Simulation summary

- CuAu-ordered Ga0.5Al0.5N: PBEsol mean atomic volume 10.9 Å³/atom
- Fe3Mn (space group No. 65): MEAM (force field) mean atomic volume 11.9 Å³/atom
- CdCoO2 (space group R-3m), -1.2% biaxial strain in the (11-20) plane: PBEsol mean atomic volume 10.9 Å³/atom
- FeMnNi2 (space group No. 65), +2.4% biaxial strain in the (100) plane: PET-OMat-S (machine-learned potential) mean atomic volume 11.9 Å³/atom
- GaAlP2 (space group P3m1): PBE mean atomic volume 21.1 Å³/atom
- ordered ZnSe0.5Te0.5 (space group No. 31): PBEsol+D3 mean atomic volume 25.1 Å³/atom
- HfMo2N3 (space group No. 12), +1.6% biaxial strain in the (010) plane: PET-MAD-S 1.6 (machine-learned potential) mean atomic volume 10.9 Å³/atom
- BaCu2Se4Sn (space group No. 40): PBE mean atomic volume 27.5 Å³/atom; vs experimental value: volume = 26.37 Å³/atom (298 K, diffraction)
- ordered AlP0.5As0.5 (space group No. 160), -0.5% uniaxial strain along [1-100]: PET-OMat-S (machine-learned potential) mean atomic volume 22.1 Å³/atom
- TaMoN2 (space group P-6), +2% uniaxial strain along [11-20]: PET-OMat-S (machine-learned potential) mean atomic volume 11.2 Å³/atom
- La2O6ScY (space group No. 14): PBE mean atomic volume 14.6 Å³/atom
- AsIZn2 (space group No. 156): PBE+D3 mean atomic volume 27.5 Å³/atom
- TiWC2 (space group R-3m): PET-MAD-S 1.6 (machine-learned potential) mean atomic volume 10.2 Å³/atom
- Y2NBr3 (space group Ibam), at 3 GPa: r2SCAN mean atomic volume 23.2 Å³/atom
- GeMg2O6W (space group No. 146): PET-OMat-S (machine-learned potential) mean atomic volume 11.6 Å³/atom
- NbAs2 (space group Pa-3): PET-MAD-S 1.6 (machine-learned potential) mean atomic volume 21.5 Å³/atom; vs experimental value: NbAs2 (C2/m): volume = 18.01 Å³/atom (295 K, diffraction)
- ordered Hg0.5Zn0.5Se (space group No. 156): LDA mean atomic volume 24.6 Å³/atom
- AgK5S3 (space group No. 189): PW91 mean atomic volume 33.4 Å³/atom
- AsGa4N3 (space group No. 156): PBEsol mean atomic volume 13.7 Å³/atom
- ordered Sc0.8In0.2N (space group No. 166), +0.8% biaxial strain in the (0001) plane: PET-MAD-S 1.6+D3(BJ) (machine-learned potential) mean atomic volume 11.5 Å³/atom
- ordered WS1.5Se0.5 (space group No. 6): PBE+D3(BJ) mean atomic volume 18.0 Å³/atom
- Al2Ga3In3Sb8 (space group No. 156): PET-OMat-S (machine-learned potential) mean atomic volume 32.5 Å³/atom
- Al6CoSi4Y2 (space group No. 166): PBE mean atomic volume 18.9 Å³/atom
- alpha-V2O5 (space group Pmmn), +3% biaxial strain in the (100) plane: LDA (remark: doubtful: it relaxed to a cell whose proportions differ from the given one's by over 8%) mean atomic volume 12.1 Å³/atom; vs experimental value: unstrained V2O5 (Pmmn): volume = 12.80 Å³/atom (292 K, diffraction)